{"formula": "RuPdGa2", "sg": "Fm-3m", "xc": "MACE-MPA-0 (machine-learned potential)", "formation energy [eV/atom]": -0.46}
{"formula": "CsAuS2", "sg": "P4/mbm", "xc": "vdW-DF", "remark": "doubtful: it includes the strain energy of another functional's geometry", "formation energy [eV/atom]": -0.72}
{"formula": "CaSc2Ru", "sg": "P4/mmm", "xc": "PBEsol", "formation energy [eV/atom]": -0.26}
{"formula": "ordered Cd0.75Hg0.25Se0.25Te0.75", "sg": "R3m", "xc": "PBEsol", "formation energy [eV/atom]": -0.35}
{"formula": "copper indium disulfide", "sg": "P3m1", "xc": "LDA", "formation energy [eV/atom]": -0.52, "experiment": "CuInS2 (I-42d): formation enthalpy -221.7 kJ/mol, or -0.5744 eV/atom"}
{"formula": "Y3As2", "sg": "R-3m", "xc": "r2SCAN+D3(BJ)+SOC", "formation energy [eV/atom]": -1.39}
{"formula": "ordered NaCd0.5Zn1.5Al0.5Ga0.5S4", "sg": "P1", "xc": "PBEsol", "formation energy [eV/atom]": -0.91}
{"formula": "Ti6Ru2ZnCd3", "sg": "I4mm", "xc": "AM05", "remark": "doubtful: it includes the strain energy of another functional's geometry", "formation energy [eV/atom]": -0.23}